Formula; Space group; Case; Method; V/N [A^3/atom]; expt.
As4 Be1 Cd1 Si2; No. 82; -; BLYP; 23; -
B2 CoGa; Pm-3m; -; HISS; 11; volume 11.92 Å³/atom (diffraction)
Pd (palladium); -; -; EAM (force field); 15; volume 14.71 Å³/atom (diffraction)
Ti2RuPdGa2; P-6m2; at 12 GPa; GGA-PBEsol; 14; -
Ga2 S2 Te1; No. 9; -1.5% uniaxial strain along [100]; HSE; 26; -
Li2SnGeS4; Cm; -; BEEF-vdW; 22; -
C1 Ge1 V2; No. 160; -; GGA-PBEsol; 11; -
Co2 Fe1 Ga1; No. 123; -; r²SCAN; 11; Co2 Fe1 Ga1 (Fm-3m): volume 11.80 Å³/atom (diffraction)
Mg2Zn2S3Se; P3m1; +2% uniaxial strain along [11-20]; GGA-PBEsol; 22; -
ScLa; P4/nmm; -; LDA; 27; -
Ga1 Mg1 Si1 Y3; No. 139; -; MS-B86bl; 24; -
Hf2GaN; R3m; at 7.5 GPa; r²SCAN; 15; -
ordered Hg0.25Zn0.75S0.5Se0.5; No. 25; -; rSCAN; 23; -
HgMoO4; C2/c; -1.2% biaxial strain in the (100) plane; GGA-PBEsol; 13; unstrained HgMoO4 (C2/c): volume 13.58 Å³/atom (diffraction)
Ni2 Sc1 Si2; No. 139; -; HSE; 14; -
W2Al2SO7; Imm2; -; GGA-PBEsol; 11; -